Calculated properties

Within MS2, ordered Si0.5Sn0.5 [P6_3mc] is found to have a cell volume per atom of 27.1 Å³/atom.
Within PBEsol, HfZrO4 [P-4m2] (-0.75% biaxial strain in the (001) plane) is found to have a strain energy of 2.486 meV atom⁻¹ and a half-trace of the in-plane stress tensor (compression negative) of -4.522 GPa.
ordered W0.5Mo0.5Se2 [P-6m2] ((0001) plane strained biaxially by +1.6%, remaining dimensions unchanged) was studied in PBE+D3(BJ) (remark: doubtful), where its static dielectric constant ε0 equals 14.0.
strontium aluminum tantalate [P4/mmm] ((001) plane strained biaxially by +1%) was studied in PBEsol, where its cell volume per atom equals 12.2 Å³/atom.
AuGaTe2 [P3m1] (+1% biaxial strain in the (0001) plane) was studied in LDA, where its electronic DOS in a window of about ±0.2 eV centered on the Fermi energy equals 0.352 states/eV per atom, its strain energy equals 1.602 meV atom⁻¹ and its half-trace of the in-plane stress tensor (compression negative) equals 0.940 GPa.
Within r²SCAN, Ca2AlTaO6 [P4/mmm] is found to have a cell volume per atom of 11.6 Å³/atom.
Within PBEsol, tantala [Cmmm] (remark: doubtful: it includes the strain energy of another functional's geometry) is found to have a heat of formation of -2.84 eV atom⁻¹. When Ta2O5 (phase not stated) is measured, the formation enthalpy is -2090 kJ/mol (298 K).
Within SCAN, NaCl-type lanthanum nitride is found to have a calculated direct band gap of 0.188 eV.
Within Stillinger-Weber (force field), a sheet of MoSe2 (+0.5% uniaxial strain in its plane, at right angles to a shortest lattice vector) (remark: without LO-TO splitting) is found to have a highest optical phonon frequency at Γ of 403 cm⁻¹.
Within PBE, ordered W0.5Mo0.5O2 [Cmmm] is found to have an electronic DOS in a window of about ±0.2 eV centered on the Fermi energy of 0.311 states/eV per atom.
A sheet of HfSe2 (+0.5% biaxial strain in its plane) was studied in PBEsol, where its E_vac − E_VBM equals 6.36 eV.
Within PBEsol, Mg4SSeTe2 [P-42m] (remark: doubtful) is found to have a hole conductivity effective mass (directional harmonic mean) of 0.613 m0.
TlAl2CAs [P4mm] ((001) plane strained biaxially by +3%, remaining dimensions unchanged) was studied in PBEsol (remark: doubtful: the gap is so narrow that the bands may be crossed or inverted), where its calculated direct band gap equals 0.765 eV.
Within HSE06@PBE, a sheet of Ge2NCl (+1% biaxial strain in its plane) is found to have a calculated direct band gap of 1.818 eV.
NbMo3 [C2/m] (Immm order) was studied in PBEsol, where its D_calc equals 10.00 g/cm3 and its average nearest-neighbor distance equals 2.722 Å.
PdHf2 [Fm-3m] (at the lattice parameters of PdAl2) was studied in rev-vdW-DF2, where its lowest optical-branch frequency at the BZ center (negative for an imaginary mode) equals 189.4 cm⁻¹.
Ga3SbAs2 [I-4m2] was studied in r²SCAN, where its cell volume per atom equals 24.7 Å³/atom.
Na6NBi [P-6m2] was studied in PBEsol, where its cell volume per atom equals 24.1 Å³/atom.
ordered PbS0.5Se0.5 [P4/mmm] (under uniaxial strain of +2% in the [001] direction) was studied in PBEsol (remark: without LO-TO splitting), where its highest optical phonon frequency at Γ equals 92 cm⁻¹.
Within WC, rutile titanium dioxide is found to have a cell volume per atom of 10.4 Å³/atom. In the lab, TiO2 (P42/mnm) shows a volume of 10.40 Å³/atom (diffraction).
Within PBE+D3(BJ), MoReS4 [P-3m1] is found to have an a of 3.138 Å, a cell parameter along the c axis of 23.88 Å, a D_calc of 6.693 g/cm3 and an average nearest-neighbor distance of 2.395 Å.
Within PBE, a sheet of InSe (+1% biaxial strain in its plane) is found to have a strain energy of 0.933 meV atom⁻¹ and a mean in-plane 2D stress (positive = tensile) of 0.619 N/m.
Within PBEsol, AgIn [C2/m] ((001) plane strained biaxially by -3.6%) is found to have a lowest optical-branch frequency at the BZ center (negative for an imaginary mode) of 61.27 cm⁻¹.
Within PBE, SrTi2ZrO6 [P4/mmm] (at 8 GPa) (remark: doubtful) is found to have a highest spin moment of any atom of 0.001 Bohr magnetons.